Compound & Symmetry & Functional & Remark & Energy of formation [eV/atom] & experimental value \\
\hline
Ca$_2$AlBiO$_6$ & I4/m & MS2 & doubtful: it includes the strain energy of another functional's geometry & -2.42 & - \\
SrLa$_3$Mg$_4$ & I4/mmm & PET-OMat-S (machine-learned potential) & - & -0.08 & - \\
La6YSe8 & Fm-3m & DFT-r2SCAN & - & -2.27 & - \\
HfZr3Co4Ni4In4 & P-43m & LAK & doubtful: it includes the strain energy of another functional's geometry & -0.32 & - \\
GeZr$_6$C$_6$Sn & R3m & MACE-MPA-0 (machine-learned potential) & - & -0.07 & - \\
zincblende TiC & F$\bar{4}$3m & PET-MAD-S 1.6 (machine-learned potential) & - & -0.35 & TiC (Fm-3m): formation enthalpy = -0.9639 eV/atom (298 K, calorimetry) \\
GaSeS & P1 & DFT-r2SCAN & - & -0.57 & - \\
Eu2Pd2Ag & C2/c & DFT-r2SCAN & - & -0.63 & - \\
GaSbAl$_4$N$_2$P$_4$ & Cm & PET-OMAD-S (machine-learned potential) & - & -0.46 & - \\
ordered AlSb$_{0.875}$As$_{0.125}$ & Fmm2 & DFT-PBEsol & - & -0.14 & - \\
Ti$_2$RuRhCo$_2$Al$_2$ & P$\bar{4}$m2 & DFT-r2SCAN & - & -0.81 & - \\
Sc$_4$As$_2$Se$_3$ & C2/m & DFT-PBEsol & - & -1.42 & - \\
NbAuGa & P$\bar{6}$m2 & DFT-PBEsol & - & -0.24 & - \\
C14H14NiO16 & P-1 & DFT (LDA) & doubtful: it includes the strain energy of another functional's geometry & -0.89 & - \\
ZrMo2Se8 & P-3m1 & HSE06+D3(BJ) & doubtful: it includes the strain energy of another functional's geometry & -0.22 & - \\
ordered TiSe$_{0.25}$Te$_{1.75}$ & Pm & DFT-r2SCAN & doubtful: it includes the strain energy of another functional's geometry & -0.78 & - \\
AlInSe$_3$ & R3m & r²SCAN+rVV10 & doubtful: it includes the strain energy of another functional's geometry & -0.78 & - \\
Sc4Pt2PdLi & R-3m & DFT-PBEsol & - & -0.90 & - \\
RaSnCl6 & R-3 & DFT-HSE06 & - & -1.62 & - \\
Sr$_2$PtIn$_3$Ga$_4$ & P$\bar{4}$m2 & PET-OMat-S (machine-learned potential) & - & -0.41 & - \\
Tl$_2$VCl$_5$Br & I4mm & DFT-r2SCAN & - & -1.31 & - \\
TeS$_2$ & P6$_3$/mmc & HSE06+D3(BJ) & - & 0.33 & - \\
Ba$_2$SnBi$_5$ & I4mm & GAM & doubtful: it includes the strain energy of another functional's geometry & -0.31 & - \\
MnWCr$_4$ & Pmma & DFT-r2SCAN & doubtful: it includes the strain energy of another functional's geometry & 0.29 & - \\